Computed values

Br₂Hg in Cmc2₁
functional: r²SCAN+rVV10
V/N: 31.5 Å³ per atom
observed: volume 32.73 Å³/atom (diffraction)

AlSb
functional: DFT-PBE
V/N: 30.2 Å³ per atom
observed: volume 28.86 Å³/atom (diffraction)

AsCrO₅ in Cc
functional: DFT-r2SCAN
V/N: 14.2 Å³ per atom

ClF₂P in P2₁/c
functional: r²SCAN+D4
V/N: 20.0 Å³ per atom

Br₃PbRb in Pnma
functional: r²SCAN+rVV10
V/N: 34.6 Å³ per atom

AsK₃S₄ in I4̄3m
functional: DFT-r2SCAN
V/N: 28.2 Å³ per atom

LaMg₃N₃ in P6₃/mmc
functional: DFT-r2SCAN
V/N: 14.3 Å³ per atom

GaGeSm in I4₁md
functional: DFT-r2SCAN
V/N: 21.4 Å³ per atom

Mg3GaN3 in R3m
functional: DFT-HSE06
V/N: 12.1 Å³ per atom

Mn₂MoO₄ in P4₁22
functional: r²SCAN+U
V/N: 12.3 Å³ per atom

AgF₆K in R3̄m
functional: DFT-r2SCAN
V/N: 14.9 Å³ per atom

Co₃Na₂S₆ in P3̄1m
functional: DFT-r2SCAN
V/N: 17.3 Å³ per atom

AlCu₂Li₅ in P4̄m2, spin-unpolarized
functional: DFT-PBE
V/N: 15.5 Å³ per atom

F₄MnNa in P2₁/c
functional: DFT-r2SCAN
V/N: 12.9 Å³ per atom
observed: volume 12.78 Å³/atom (diffraction)

BLu₂Rh₆ in Fm3̄m
functional: DFT-r2SCAN
V/N: 14.7 Å³ per atom

AgMgO₆Pt₂ in Cmmm
functional: DFT-r2SCAN
V/N: 11.5 Å³ per atom

MnTcI2Br4 in P1
functional: r²SCAN+U
V/N: 33.5 Å³ per atom

Ag₃Ca₂Pb in P6̄m2
functional: DFT-r2SCAN
V/N: 24.4 Å³ per atom

IPbSr in P4/nmm
functional: DFT-r2SCAN
V/N: 36.2 Å³ per atom

As₄Na₃Sr₃V in P6₃mc
functional: DFT-r2SCAN
V/N: 27.8 Å³ per atom

BrOsTh in P3̄m1
functional: r²SCAN+rVV10
V/N: 28.2 Å³ per atom

CrLi₃O₄ in I4̄2m
functional: r²SCAN+U
V/N: 10.4 Å³ per atom

CuMn2F6 in P-1
functional: r²SCAN+U
V/N: 12.6 Å³ per atom

BaLaMnO₄ in P4/nmm
functional: r²SCAN+U+rVV10
V/N: 14.4 Å³ per atom

O₃U in Fm3̄m
functional: DFT-r2SCAN
V/N: 9.7 Å³ per atom
observed: O3U (Pm-3m): volume 18.06 Å³/atom (diffraction)

BeO₆V₂ in I4/mmm
functional: DFT-r2SCAN
V/N: 22.7 Å³ per atom

AsRuSb in Pmn2₁
functional: DFT-r2SCAN
V/N: 19.1 Å³ per atom

FeHMnO₄ in Pc
functional: r²SCAN+U
V/N: 8.7 Å³ per atom

Ca2Fe7O11 in C2/m
functional: r²SCAN+U
V/N: 10.7 Å³ per atom

CoNiO₆Pt₂ in R3
functional: DFT-HSE06
V/N: 10.6 Å³ per atom

tetragonal MnRh₂Sb
functional: DFT-PBE
V/N: 15.5 Å³ per atom

Ca2TiF6 in Immm
functional: DFT-r2SCAN
V/N: 12.7 Å³ per atom